Calculated properties

NiPt [R-3m] (+2.25% biaxial strain in the (10-10) plane, other dimensions held) was studied in PBEsol+DMFT, where its maximum long-time d-shell magnetic moment in the paramagnetic phase equals 0.612 μB, its largest unscreened (instantaneous) d-shell local moment equals 1.064 μB and its quasiparticle mass enhancement equals 2.607.

Within HSE06, CaCo₂As₂ (calcium cobalt arsenide) [No. 164] is found to have a theoretical band gap Eg of 0.00 eV.

Within r²SCAN, Cs₃SeO₄H [No. 215] is found to have an electron effective mass of 0.61 m_0.

Within revTPSS, TlMgO₆I [No. 149] is found to have an average volume per atom of 12.4 Å3/atom.

In experiments on AgCNS (C2/c), the volume is 17.71 Å³/atom (diffraction). AgCNS [No. 160] was studied in PET-OMAD-S (machine-learned potential), where its average volume per atom equals 21.7 Å3/atom.

Within PET-MAD-S 1.6 (machine-learned potential), Fr₂AgAu₅S₄ (francium silver gold sulfide) [No. 2] (remark: doubtful: it relaxed to a cell whose proportions differ from the given one's by over 8%) is found to have an average volume per atom of 30.9 Å3/atom.

HfPtAg2 [I4/mmm] was studied in r²SCAN, where its mass density equals 14.14 g cm⁻³, its nearest-neighbor distance averaged over all atoms equals 2.799 angstrom, its a equals 3.959 angstrom, its c equals 8.828 angstrom and its average distance from the Ag site to its 12 nearest neighbors equals 2.910 angstrom.

C54 Al₂Ru (ε_biax = -0.5% in the (100) plane) was studied in MACE-MPA-0 (machine-learned potential), where its average volume per atom equals 13.7 Å3/atom.

vanadium monohydride (VH) [No. 66] was studied in r²SCAN, where its speed of sound (shear waves, polycrystal) equals 3.601 km s⁻¹ and its Debye characteristic temperature from elastic data equals 604.8 K.

Sc₆Ir₃RuTl₂ intermetallic [No. 107] was studied in PET-OMat-S (machine-learned potential), where its compression modulus equals 94 GPa.

Cr₂Zn intermetallic [No. 139] was studied in PBEsol (remark: not the ground state; doubtful), where its enthalpy of formation equals 0.16 eV per atom.

KAuH2 [Immm] was studied in vdW-DF-cx, where its hole effective mass (harmonic mean over directions) equals 0.537 m_0.

Within HSE06, TaNb2W2Mo [Amm2] is found to have a theoretical band gap Eg of 0.00 eV.

Within r²SCAN, CsIrTe₂ (cesium iridium telluride) [No. 166] (+0.75% [0001] uniaxial strain) is found to have an a of 4.154 angstrom, a c of 25.01 angstrom, a mass density of 7.734 g cm⁻³, a nearest-neighbor distance averaged over all atoms of 2.975 angstrom, a shortest Ir–X distance (X in the first shell) of 2.712 angstrom and a maximum distance from Ir to its first-shell neighbors of 2.712 angstrom.

Within GAM, Sn₂Cd₂AsSb₃ [No. 5] (-1.5% [100] uniaxial strain) is found to have an average volume per atom of 36.1 Å3/atom.

Within PBEsol+DMFT, CaF2-type cobalt disilicide (ε_biax = +1% in the (110) plane) is found to have a theoretical band gap Eg of 0.00 eV.